Computed values

Ti4InAlO2 (P-6m2), -1.6% biaxial strain in the (10-10) plane / GGA-PBE / V/N: 13.5 Å^3/atom
orthorhombic SrCa$_{3}$Zn$_{2}$N$_{4}$ (No. 38), biaxial ε$_{∥}$ = -0.75%, (001) plane / r²SCAN / V/N: 16.7 Å^3/atom
Al3PAsSb (P3m1) / SCAN / V/N: 24.0 Å^3/atom
rhombohedral Ga$_{3}$Sb$_{2}$P$_{5}$ (No. 160) / GGA-PBE / V/N: 22.3 Å^3/atom
tetragonal Y$_{2}$ReO$_{5}$ (No. 85) / GGA-PBEsol / V/N: 12.4 Å^3/atom
hexagonal MoC$_{2}$ (No. 180) / r²SCAN / V/N: 8.8 Å^3/atom
cubic monocalcium silicate perovskite / MACE-MPA-0 (machine-learned potential) / V/N: 9.4 Å^3/atom; vs measured: CaSiO3 (P-1): volume 12.56 Å³/atom (diffraction)
monoclinic Co$_{3}$Ni$_{2}$Si$_{10}$ (No. 12) / GGA-PBE / V/N: 12.9 Å^3/atom
Ga2AsBi (P-4m2), at 1 GPa / r²SCAN / V/N: 22.3 Å^3/atom
trigonal NbMoS$_{2}$Se$_{2}$ (No. 156) / PBE+D3(BJ) / V/N: 19.1 Å^3/atom
MnFeNi6 (P4/mmm), -3.6% biaxial strain in the (001) plane / PET-OMat-S (machine-learned potential) / V/N: 10.7 Å^3/atom
Sc4YAl2N7 (R3m), at 8 GPa / PET-OMAD-S (machine-learned potential) / V/N: 10.4 Å^3/atom